compound; space group; system; functional; calculated smallest direct gap [eV]; expt.
LiH4WNS4; I-4; -; optPBE-vdW; 1.984; -
CdI2-type hafnium diselenide; -; -; HSE06+D3(BJ); 2.241; smallest direct gap = 2.02 eV (1T, reflectivity)
ordered Sn0.25Si0.75O2; P2/m; -; DFT-HSE06; 5.128; -
BaCaCdSe3 (barium calcium cadmium selenide); Cmcm; with the lattice vectors of BaCaCdS3; DFT-HSE06; 2.939; -
Sc2GaN3; Pmmm; -; MGGAC; 1.275; -
Pd3Nb2O8 (palladium niobium oxide); P-1; -; DFT-HSE06; 2.305; -
CaZn3SeTe3; R3m; at 6 GPa; AK13; 2.803; -
NaRhSe2 (sodium rhodium selenide); R-3m; -; GW (G0W0 from HSE06); 1.930; -
Pb2GeTe2F2; P-4m2; -; DFT-HSE06; 0.866; -
rutile germania; -; -; DFT-HSE06; 3.776; band gap = 4.6 eV (rutile, single crystal, spectroscopic ellipsometry)
RbCu3SSe; P3m1; -; mBEEF; 1.936; -
CsIrS2; P63/mmc; -; DFT-HSE06; 2.388; -
ordered SrZr0.5Ti0.5O3; C2/m; +1.6% equibiaxial strain in (001), other strain components zero; DFT-r2SCAN; 3.000; -
Ca2HgSSe2; Cmc2_1; -; DFT-HSE06; 2.493; -
MgSnTeO6; P312; -; DFT-HSE06; 4.111; -
platinum dioxide; P-3m1; with the lattice vectors of NiO2; HSE06+D3; 3.397; -
K3RbBeAs2; R3m; -; LDA+SOC; 0.689; -
lead(II) oxide; Imm2; +1.6% biaxial strain parallel to (001); B1WC; 2.419; unstrained PbO (P4/nmm): smallest direct gap = 2.84 eV (300 K, optical absorption)
Ag2ScF5 (silver scandium fluoride); Immm; under 6 GPa pressure; RS-DDH+SOC; 5.168; -
Cd2Zn3S2Te3; R3m; +2.4% biaxial strain in the (0001) plane; DD-RSH-CAM; 1.365; -
Ba2Mg2P2O; I4/mmm; -; mBEEF; 1.076; -
half-Heusler ZrNiGe; -; +3% equibiaxial strain in (001), other strain components zero; GW (G0W0 from HSE06); 1.879; -
VBiO5 (vanadium bismuth oxide); C2/c; -; DFT-HSE06; 2.423; -
magnesium metasilicate; Ibam; -; DD-r2SCANH; 9.302; MgSiO3 (enstatite, Pbca): band gap = 8.8 eV (300 K, normal-incidence specular reflectance)
GaAlBAs3; P3m1; under 10 GPa pressure; DFT-HSE06; 1.384; -
CsScCdI6 (cesium scandium cadmium iodide); P312; -; DD-r2SCANH; 4.386; -
magnesium telluride; F-43m; -; LC-ωPBE; 7.859; band gap = 3.4 eV (zincblende, direct, low temperature)
Ca3SnSe4; P4/mmm; -0.8% biaxial strain in the (001) plane; HSEsol; 0.520; -
ordered Ga0.5Al0.5N; I-42d; -; WC; 2.917; -
KNa2ZnH5 (potassium sodium zinc hydride); Immm; -; WC; 1.723; -
Na2CaCl4 (sodium calcium chloride); C2/m; -; evGW0@r2SCAN; 8.624; -
KHg2InSe4; I222; -; evGW0@r2SCAN; 2.932; -